{"compound": "RhAsS", "space_group": "P2_13", "experiment": "RhAsS (phase not stated): band gap = 1.2 eV", "method": "an optimally tuned hybrid with spin-orbit coupling", "computed electronic band gap [eV]": 1.53}
{"compound": "lithium copper oxide (LiCuO2)", "space_group": "R-3m", "method": "r2SCAN+rVV10", "crystallographic density Dx [g cm⁻³]": 5.03, "energy relative to competing phases [meV/atom]": 15, "atomization energy per atom [eV atom⁻¹]": 4.17}
{"compound": "MgB2O4", "space_group": "C222_1", "method": "r2SCAN meta-GGA", "bulk modulus [GPa]": 167}
{"compound": "KAg(NO3)2", "space_group": "R3", "method": "r2SCANh", "magnetic moment per atom [Bohr magnetons per atom]": 0.00}
{"compound": "yttrium nickel antimonide (YNiSb)", "space_group": "R-3m", "system": "non-spin-polarized", "method": "r2SCAN meta-GGA", "crystallographic density Dx [g cm⁻³]": 6.91, "atomization energy per atom [eV atom⁻¹]": 4.62, "Fermi-level density of states [per eV per atom]": 0.28}
{"compound": "calcium rhodium silicide (CaRhSi)", "space_group": "P2_13", "method": "r2SCAN meta-GGA", "crystallographic density Dx [g cm⁻³]": 4.54, "atomization energy per atom [eV atom⁻¹]": 4.85, "Fermi-level density of states [per eV per atom]": 0.77}
{"compound": "tantalum cobalt iridium hydride (TaCo2IrH)", "space_group": "P4/mmm", "method": "r2SCAN meta-GGA", "magnetic anisotropy field μ₀H_K calculated self-consistently with r²SCAN [T]": -20.3, "hardness parameter κ from self-consistent r2SCAN calculations": 0.00, "upper bound on (BH)_max from self-consistent r2SCAN [kJ/m³]": 0, "μ_0M (r2SCAN) [T]": 0.20}
{"compound": "rock-salt EuS", "experiment": "bulk modulus = 61.5 GPa (NaCl-type (B1), X-ray diffraction under pressure)", "method": "r2SCAN meta-GGA", "bulk modulus [GPa]": 55}
{"compound": "Co5Sc2O12", "space_group": "P-1", "method": "DFT (PBE)", "magnetic moment per atom [Bohr magnetons per atom]": 0.00}
{"compound": "Zn2CoSe3·8H2O", "space_group": "P2_1", "method": "r2SCAN+rVV10", "computed electronic band gap [eV]": 1.12}
{"compound": "CsFeO2", "space_group": "Fd-3m", "method": "r2SCAN+U+rVV10", "formation energy [eV atom⁻¹]": -1.76}
{"compound": "rubidium silver palladium fluoride (RbAgPd2F6)", "space_group": "R32", "method": "HSE06 hybrid DFT", "mean atomic volume [Å3/atom]": 15.4}
{"compound": "Na3Bi2(PO4)3", "space_group": "P6_3/m", "method": "HSEsol", "computed min. direct gap [eV]": 5.05, "computed fundamental gap including spin–orbit effects [eV]": 3.96, "crystallographic density Dx [g cm⁻³]": 4.74, "energy relative to competing phases [meV/atom]": 51}
{"compound": "intermetallic K2SrSn4", "space_group": "I4/mcm", "method": "r2SCAN meta-GGA", "mean atomic volume [Å3/atom]": 38.0}
{"compound": "Si3B3O9(BO3)", "space_group": "P1", "method": "DFT (PBE)", "mean atomic volume [Å3/atom]": 27.5}
{"compound": "iron chromium oxide (FeCrO4)", "space_group": "Cmmm", "method": "r2SCAN+U", "G [GPa]": 101, "tensile modulus [GPa]": 261}
{"compound": "HgSO4", "space_group": "I41/amd", "experiment": "HgSO4 (Pmn21): volume = 12.65 Å³/atom (diffraction)", "method": "r2SCANh", "mean atomic volume [Å3/atom]": 13.1}
{"compound": "lithium chromium oxide (LiCr2O4)", "space_group": "P2_1/c", "method": "r2SCAN meta-GGA", "mean atomic volume [Å3/atom]": 9.4}
{"compound": "rubidium vanadium selenide (RbVSe2)", "space_group": "Fddd", "system": "non-spin-polarized", "method": "r2SCAN+rVV10", "crystallographic density Dx [g cm⁻³]": 4.15, "atomization energy per atom [eV atom⁻¹]": 3.91}
{"compound": "MgZr(BO3)2", "space_group": "R-3", "method": "HSE06 hybrid DFT", "computed min. direct gap [eV]": 6.22, "crystallographic density Dx [g cm⁻³]": 3.91}
{"compound": "intermetallic NbRhBe", "space_group": "P-62m", "method": "r2SCAN meta-GGA", "magnetic moment per atom [Bohr magnetons per atom]": 0.00}
{"compound": "intermetallic Hf2Ni8Be9", "space_group": "R-3m", "method": "r2SCAN meta-GGA", "formation energy [eV atom⁻¹]": -0.36}
{"compound": "Cs5MnOS3", "space_group": "P-1", "method": "DFT (PBE)", "magnetic moment per atom [Bohr magnetons per atom]": 0.00}
{"compound": "Li2CuCr2O8", "space_group": "P-1", "method": "r2SCAN meta-GGA", "maximum on-site magnetic moment [μ_B]": 0.60, "magnetization [T]": 0.00, "min(E_non-FM) − EFM [meV per magnetic atom]": -21}